PET-OMAD-S (machine-learned potential) run on (001)-oriented rock-salt ScN surface (Fm-3m), d_slab = 20.1 Å finished: surface energy σ = 1.36 J m-2
RPBE run on CsCaBr3 (P63/mmc), (10-10) surface, 20.0 Å film finished: E_vac − E_CBM = 1.51 eV
GGA-PBEsol run on α-quartz SiO2 (P3_121) finished: V/N = 12.8 Å³ per atom; vs expt.: volume = 12.56 Å³/atom (diffraction)
GGA-PBE run on (11-20)-oriented InGaNAs surface (P3m1), d_slab = 5.6 Å finished: E_vac − E_CBM = 4.56 eV
optB88-vdW run on IrPtGeSi (Pmc21), neutral N interstitial, 32-atom cell finished: density of states within about 0.4 eV of the Fermi energy = 0.203 states/eV per atom
GGA-PBE run on SnGeSe4 (I-4), In-for-Sn substitution (InSn), 1 out of 5 finished: unit-cell edge length a = 6.092 angstrom, unit cell dimension c = 10.17 angstrom, average of the 4 shortest interatomic distances from the doping site = 2.636 angstrom, lattice volume change on a per-atom basis = -1.774 %
GGA-PBE run on In4Te3 (R-3m), neutral N in an interstitial position (N(i)), cell size N_atoms = 28 finished: density of states within about 0.4 eV of the Fermi energy = 0.390 states/eV per atom
MACE-MPA-0 (machine-learned potential) run on Ga4AlSb5 (Imm2) finished: V/N = 29.8 Å³ per atom
LDA run on 3R-MoSe2 (R3m), two-dimensional crystal, layer number N = 1 finished: valence band maximum below the vacuum level = 5.60 eV
GGA-PBEsol run on BaSrHfZrO6 (P4/nmm) (remark: doubtful: the cell and its end members may not have kept one structure) finished: mixing enthalpy with respect to P4/mmm BaSrHf2O6 and P4/mmm BaSrZr2O6 = -0.048 meV atom⁻¹
BLYP run on rock-salt MgS (Fm-3m), (001) surface, 7.8 Å film finished: computed min. direct gap = 2.951 eV
GGA-PBE run on AlIn (P4/mmm), (101) surface, 12.9 Å film finished: surface energy σ = 0.40 J m-2